Formula, Symmetry, Case, Method, Remark, Result, experimental value
orthorhombic HgSTe4, Pmmn, -, PBEsol, doubtful, formation energy 0.12 eV per atom, -
monoclinic Se5TaV, Pm, -1% biaxial strain in the (001) plane, GLLB-SC, -, electron effective mass m* 1.60 m_0, -
rhombohedral CaO4Zn3, R3m, -, rigid-ion Morse (force field), -, volume 13.2 Å^3/atom, -
monoclinic Ge2SSe, P2_1/m, -, GLLB-SC, -, theoretical energy band gap 1.66 eV, "Ge2SSe (alloy, Pnma): band gap = 1.28 eV (optical absorption)"
hexagonal MoSeTe, P-6m2, -, LDA, -, formation energy -0.43 eV per atom, -
monoclinic AgInSSe, Cc, on the lattice of AgGaSSe, mBJ, -, direction-averaged hole mass m_h (harmonic mean) 0.449 m_0, -
orthorhombic Pd4Pt2Si3, Amm2, -, PBE, -, average DOS within approximately ±0.2 eV of the Fermi level 0.209 states/eV per atom, -
Mg3Zn4S2Se5, R3m, -, PET-OMAD-S (machine-learned potential), -, formation energy -0.94 eV per atom, -
rhombohedral AlGaO3, R32, -, r2SCAN, -, theoretical energy band gap 4.91 eV, "AlGaO3 (alloy, R-3c): band gap = 6.45 eV (film, XPS energy-loss onset)"
brannerite-type O6V2Zn, -, -1.6% biaxial strain in the (001) plane, PBEsol, -, ΔE vs. the undeformed cell 3.383 meV/atom; average in-plane stress (tensile positive) -2.966 GPa, -
ZrSn3S8, R-3m, -1% uniaxial strain along [0001], HSE06@PBE, -, theoretical energy band gap 1.54 eV, -
tetragonal O2V, P4_2/mnm, on the lattice of SnO2, PBEsol, -, average DOS within approximately ±0.2 eV of the Fermi level 1.063 states/eV per atom; spin polarization P close to the Fermi level 100 %; largest on-site spin moment 1.192 μ_B, -
rhombohedral CdSSeZn, R3m, -, vdW-DF-cx, -, theoretical lowest direct bandgap 1.230 eV, "Cd0.5Zn0.5S0.5Se0.5 (wurtzite, P63mc): band gap = 2.45 eV (film, 300 K, optical transmission)"
cubic LiSr, Pm-3m, -, PBE+D3(BJ), -, volume 36.0 Å^3/atom, -
rhombohedral Bi2GeTe4, R-3m, -, GFN1-xTB (tight binding), -, volume 28.1 Å^3/atom, volume = 29.61 Å³/atom (diffraction)
tetragonal CdP2Zn2, P-42m, -, HSE06, -, theoretical energy band gap 0.00 eV, -
orthorhombic HfN4Si2, Imma, on the lattice of GeSi2N4, PBEsol, -, direction-averaged hole mass m_h (harmonic mean) 0.608 m_0, -
rhombohedral Sb, R-3m, at 8 GPa, PBEsol, doubtful, average DOS within approximately ±0.2 eV of the Fermi level 0.193 states/eV per atom, -
trigonal SSe3W2, P-3m1, P-3m1 order with 5% unlike pairs, rev-vdW-DF2, -, volume 20.2 Å^3/atom, -
orthorhombic CdS2Te2Zn3, Cmm2, -, AM05, -, volume 25.0 Å^3/atom, -
Be12Ni, I4/mmm, -, r2SCAN, "doubtful: the average over energy may be far from the value at the Fermi level itself, and can even change the other way", average DOS within approximately ±0.4 eV of the Fermi level 0.167 states/eV per atom, -
trigonal MoSe3TeW, P3m1, -1% biaxial strain in the (0001) plane, PBE+D3(BJ), -, volume 20.4 Å^3/atom, -
rhombohedral F12K4MnNi3, R-3m, -, PBE+U, -, largest on-site spin moment 4.650 μ_B, -
monoclinic Cl6K5Rb, C2/m, -, WC, -, theoretical energy band gap 5.17 eV, -